formula  symmetry  case  theory  remark  result  experiment
BaSrCaB2O6  Cm  -  MACE-MPA-0 (machine-learned potential)  -  formation energy per atom -3.00 eV/atom  -
Ti2N  P-3m1  under +3.6% shear between [11-20] and [1-100]  PBEsol+DMFT  -  maximum dynamically screened moment of a d shell in the paramagnetic state 0.142 Bohr magnetons; maximum instantaneous local moment of a d shell 1.540 Bohr magnetons; m*/m_band 1.188  -
YAgS2  P3m1  -  r²SCAN  -  electron band mass 0.93 m₀  -
Sr2PtNi3  R-3m  using the Sr2PtPd3 cell parameters  PBEsol  -  electronic DOS in a window of about ±0.2 eV centered on the Fermi energy 0.951 states/eV per atom  -
tetragonal Fe2B  I4/mcm  -  TM  -  total magnetic moment per atom 1.31 Bohr magnetons per atom  saturation moment per atom 1.27 μB (0 K, absolute saturation)
Na3AuSe2  R-3c  -  r²SCAN  -  V/N 25.8 A^3/atom  -
In2GaAl3N6  P3m1  -  SOGGA  -  electron band mass 0.17 m₀  -
Mg4HfGeO8  F-43m  -  PET-OMat-S (machine-learned potential)  without LO-TO splitting  highest Γ-point phonon frequency 790 cm^-1  -
Rb2ZnCl4  I4/mmm  -  PBEsol+D3(BJ)  -  formation energy per atom -1.76 eV/atom  -
Ba2SrCu6Al3  C2/m  -  PBEsol  -  V/N 21.7 A^3/atom  -
LaCu2BiO2Se2  P4mm  (100) plane strained biaxially by +0.5%  rMS-RPBEl  -  V/N 18.0 A^3/atom  -
Li2HfIn3  P4/mmm  -  LDA  -  electronic DOS in a window of about ±0.4 eV centered on the Fermi energy 0.369 states/eV per atom  -
ordered AlAs0.6P0.4  R3m  -  HSE06  -  theoretical energy band gap 2.04 eV  -
WMo2Co2  I4mm  -  r²SCAN+rVV10  -  theoretical energy band gap 0.00 eV  -
RbKN2F  C2/m  -  HSE06  -  electronic DOS in a window of about ±0.4 eV centered on the Fermi energy 0.338 states/eV per atom; ΔH_mix relative to K2N2F (C2/m) and Rb2N2F (C2/m) 5.15 meV/atom  -
wurtzite GaP  P63mc  +1.5% biaxial strain in the (11-20) plane  r²SCAN+D3(BJ)-ATM  -  theoretical energy band gap 1.60 eV  GaP (wurtzite, P63mc): band gap 2.13 eV (nanostructure, 4 K)
IrSnTe4  C2/m  -  rev-vdW-DF2  -  theoretical energy band gap 0.00 eV  -
VRuO4  Cmmm  -  CHGNet 0.3.0 (machine-learned potential)  doubtful: it relaxed to a cell whose proportions differ from the given one's by over 8%  Voigt–Reuss–Hill shear modulus 47.03 GPa; VRH-averaged elastic modulus E 129.8 GPa; Poisson's ratio (Voigt–Reuss–Hill average) 0.380; longitudinal wave velocity of the polycrystalline aggregate 6.578 km/s; S-wave velocity of the polycrystalline material 2.895 km/s; elastic Debye temperature θD 442.2 K  -
FeAuF6  R-3  (10-10) plane strained biaxially by +1.6%, remaining dimensions unchanged  N12-SX  -  total magnetic moment per atom 0.38 Bohr magnetons per atom  -
ordered In0.6Al0.4P  Imm2  -  PET-MAD-S 1.6+D3(BJ) (machine-learned potential)  -  formation energy per atom -0.49 eV/atom  -
Pb3ZnSTe3  R3m  on the lattice of Pb3CdSTe3  LDA  doubtful: the gap is so narrow that the bands may be crossed or inverted  theoretical lowest direct band-gap energy E_dir 0.615 eV  -
Co2In3  P-3m1  -  WC  -  total magnetic moment per atom 0.13 Bohr magnetons per atom  -
ZnRhF6  R-3  -  HISS  -  maximum local spin moment 0.719 Bohr magnetons  -
Ga4Se3S2  C2/m  -  LDA  doubtful: it includes the strain energy of another functional's geometry  formation energy per atom -0.52 eV/atom  -